Volume, by material and method

### KCd13 (Fm-3c)
| source | value | notes |
|---|---|---|
| PET-OMat-S (machine-learned potential) | 24.96 Å³/atom | calculated |
| PBEsol | 23 Å³/atom | calculated |
| r²SCAN | 23.69 Å³/atom | calculated |
| experiment | 23.39 Å³/atom | diffraction |

### C23H6F10O2S2 (P-1)
| source | value | notes |
|---|---|---|
| rVV10 | 11.34 Å³/atom | calculated |
| experiment | 12.06 Å³/atom | 293 K, diffraction |

### Rb2AgTaS4 (Fddd)
| source | value | notes |
|---|---|---|
| HSE06 | 31.19 Å³/atom | calculated |
| PBE | 31.46 Å³/atom | calculated |
| PBEsol | 28.76 Å³/atom | calculated |
| PET-OMAD-S (machine-learned potential) | 28.94 Å³/atom | calculated |
| r²SCAN | 30.25 Å³/atom | calculated |
| experiment | 29.64 Å³/atom | diffraction |

### SrErCuS3 (Cmcm)
| source | value | notes |
|---|---|---|
| r²SCAN | 21.4 Å³/atom | calculated |
| experiment | 21.42 Å³/atom | 298 K, diffraction |

### Ga2Cu (P4/mmm)
| source | value | notes |
|---|---|---|
| RPBE | 17.83 Å³/atom | calculated |
| PET-OMat-S (machine-learned potential) | 17.05 Å³/atom | calculated |
| r²SCAN | 16.25 Å³/atom | calculated |
| PBE | 17.16 Å³/atom | calculated |
| experiment | 15.59 Å³/atom | diffraction |

### In2W3O12 (Pbcn)
| source | value | notes |
|---|---|---|
| PBEsol | 18.94 Å³/atom | calculated |
| CHGNet 0.3.0 (machine-learned potential) | 19.78 Å³/atom | calculated |
| r²SCAN | 18.74 Å³/atom | calculated |
| HSE06 | 19.08 Å³/atom | calculated |
| PET-OMAD-S (machine-learned potential) | 19.1 Å³/atom | calculated |
| experiment | 18.38 Å³/atom | diffraction |

### O3-NaScO2
| source | value | notes |
|---|---|---|
| PBE | 11.96 Å³/atom | calculated |
| r²SCAN | 11.64 Å³/atom | calculated |
| LDA | 11.14 Å³/atom | calculated |
| HSE06 | 11.68 Å³/atom | calculated |
| PBEsol | 11.62 Å³/atom | calculated |
| experiment | 11.77 Å³/atom | diffraction |

### YbGa4 (C2/m)
| source | value | notes |
|---|---|---|
| r²SCAN | 19.34 Å³/atom | calculated |
| experiment | 19.96 Å³/atom | 293 K, diffraction |